Calculated properties

## PtSn2O6 [Pnnm], no spin
DFT-r2SCAN results
E_form: -1.38 eV per atom

## Li2NiGa [F-43m]
DFT-r2SCAN results
magnetic moment: 0.00 μB/atom

## RbF3 [P2_13]
DFT-r2SCAN results
V/N: 19.8 Å3/atom

## Sc2Ni2Sb [P4/mbm]
DFT-r2SCAN results
shear elastic modulus: 37 GPa
modulus of elasticity: 101 GPa

## Ag2HgBr4 [Cmmm]
r2SCAN+rVV10 results
E_form: -0.47 eV per atom

## CsPdF3 [R-3m]
DFT-HSE06 results
theoretical direct gap Eg^dir: 3.88 eV
calculated density: 5.34 g/cm^3
energy above the convex hull of competing phases: 42 meV/atom

## NaSrAs [F-43m]
DFT-r2SCAN results
E_form: -1.04 eV per atom

## PbHgO2 [C2/c]
DFT-r2SCAN results
calculated density: 8.66 g/cm^3
energy above the convex hull of competing phases: -9 meV/atom
atomization energy per atom: 3.08 eV per atom

## KMnWF6 [Pmmm]
r2SCAN+U results
calculated density: 4.46 g/cm^3

## NaBiZr2O6 [R-3]
a learned potential, on a structure that the potential relaxed and DFT didn't results
MLIP-relaxed volume (no DFT relaxation): 14.77 Å3/atom
MLFF formation energy E_form of the MLFF-optimised structure without DFT re-optimisation: -2.773 eV per atom
energy relative to competing phases from a machine-learning potential, on a geometry optimized with the potential but not with DFT: 96 meV/atom

## TlGeTe2 [C2/m]
r2SCAN+rVV10 results
E_form: -0.15 eV per atom

## BaLaAlO4 [P4/mmm]
DFT-r2SCAN results
theoretical energy gap: 2.13 eV

## cubic CsSnCl3
r2SCAN+rVV10 results
E_form: -1.70 eV per atom

## U3P2S [P-3m1]
DFT-r2SCAN results
remark: the crystal is unstable
−ΔE_rxn with H2O(s): 2.86 eV per molecule

## CoMnFe2O6 [R3]
r2SCAN+U results
V/N: 9.9 Å3/atom

## K2Pb2Si2O7 [P-3m1]
DFT-r2SCAN results
magnetic moment: 0.00 μB/atom

## Cs2InNbSe4 [I-42m]
r2SCAN+rVV10 results
theoretical energy gap: 1.40 eV

## YMoO4 [I4_1/a]
r2SCANh results
theoretical energy gap: 1.31 eV

## NaFeO2 [I-42d]
r2SCAN+U+rVV10 results
magnetic moment: 0.00 μB/atom
expt.: NaFeO2 (R-3m): saturation moment per atom 1.25 μB (in a saturating field, pulsed-field magnetization to 25 T)

## Rb2AgNbS4 [I-4]
DFT-r2SCAN results
V/N: 30.0 Å3/atom
expt.: Rb2AgNbS4 (Fddd): volume 29.60 Å³/atom (diffraction)

## LiNiFeO3 [Imm2]
r2SCAN+U results
E_form: -1.70 eV per atom

## Na6Mn5Te8 [Cm]
DFT-r2SCAN results
remark: the magnetic order is undecided
magnetic moment: 0.26 μB/atom

## LiMn3Te4 [R-3m]
DFT-r2SCAN results
maximum atomic magnetic moment μ_max: 4.32 μB
magnetization: 0.25 T
magnitude of the spin polarization at the Fermi level: 74 %
energy of the lowest non-ferromagnetic order relative to the ferromagnetic state: -20.8 meV per magnetic atom

## EuPtAlSn [Cmc2_1]
DFT-r2SCAN results
magnetic moment: 1.75 μB/atom